First-principles data

[PBE] corundum-type indium sesquioxide(0001) surface, thickness t = 14.8 Å: valence band maximum below the vacuum level = 6.3 eV [measured: In2O3 (Ia-3): ionisation energy = 8.15 eV]
[r2SCAN] Al2AsN (space group Cm), (010) surface, 5.4 Å film: valence band maximum below the vacuum level = 4.9 eV
[WC] germanium-I(111) surface, H-terminated 13.1 Å slab: valence band maximum below the vacuum level = 4.4 eV
[r2SCAN] ZrTiSeS5 (space group Pm), sheet, 1 layer (remark: doubtful): valence band maximum below the vacuum level = 6.0 eV
[AM05] thallium(I) metavanadate(010) surface (space group Pbcm), thickness t = 16.4 Å: valence band maximum below the vacuum level = 6.7 eV
[r2SCAN] hafnium germanate(100) surface (space group Cmmm), thickness t = 6.5 Å: valence band maximum below the vacuum level = 8.4 eV
[r2SCAN+D3(BJ)] chalcopyrite CGSe(110) surface (space group I-42d), thickness t = 7.9 Å: valence band maximum below the vacuum level = 5.3 eV
[PBE0@PBE] GaAl3O6(11-20) surface (space group R-3), thickness t = 4.8 Å: valence band maximum below the vacuum level = 8.6 eV
[RPBE+D3] BiSbTe3 (space group P2_1/m), atomically thin sheet, thickness of 2 layers: valence band maximum below the vacuum level = 4.8 eV
[LDA] MoSSe (space group P6_3mc), atomically thin sheet, thickness of 3 layers (remark: doubtful): valence band maximum below the vacuum level = 4.2 eV
[HSE06@PBE] InSb3S3Te3, atomically thin sheet (remark: doubtful): valence band maximum below the vacuum level = 5.7 eV
[LDA] HfZrS4 (space group C2/m), atomically thin sheet, 1-layer-thick film: valence band maximum below the vacuum level = 6.6 eV
[PBEsol] ZrPI, neutral Zr antisite on the I site (Zr_{I}) in a sheet, 36-atom supercell (remark: doubtful): valence band maximum below the vacuum level = 5.2 eV
[PBEsol] In2AlSb3(11-20) surface (space group P3m1), thickness t = 9.1 Å: valence band maximum below the vacuum level = 4.7 eV
[LDA] WMoSe4 (space group C2/m), atomically thin sheet, 1-layer-thick film: valence band maximum below the vacuum level = 5.7 eV
[PBE+D3] InGaSSe (space group P3m1), atomically thin sheet, thickness of 2 layers (remark: doubtful): valence band maximum below the vacuum level = 5.5 eV
[PBEsol] dicopper oxide(111) surface (space group Pn-3m), thickness t = 7.3 Å: valence band maximum below the vacuum level = 4.9 eV [measured: ionisation energy = 5.62 eV (cuprite, simple cubic, (111) face, 300 K, photoemission with 6 eV laser light)]
[HSE06@PBE] trisilicon tetranitride, (0001) surface slab, about 7 Å thick, with antimony in place of the outermost nitrogen: valence band maximum below the vacuum level = 5.7 eV
[PBE] HfO2, (001) film, about 13 Å thick: valence band maximum below the vacuum level = 5.9 eV
[PBEsol+D3(BJ)] cubic zinc monoselenide(110) surface, thickness t = 18.3 Å: valence band maximum below the vacuum level = 5.7 eV [measured: ionisation energy = 6.82 eV ((110) face)]
[PBE0@PBE] wurtzite carborundum(11-20) surface, H-terminated 6.2 Å slab: valence band maximum below the vacuum level = 6.3 eV
[PBEsol] MgPbO3(11-20) surface (space group R3c), thickness t = 10.8 Å: valence band maximum below the vacuum level = 7.0 eV
[LDA+SOC] Al2TeSe (space group R3m), atomically thin sheet, 1-layer-thick film (remark: doubtful): valence band maximum below the vacuum level = 5.2 eV
[PBEsol] Ge3Si(100) surface (space group P-4m2), H-terminated 9.9 Å slab: valence band maximum below the vacuum level = 4.4 eV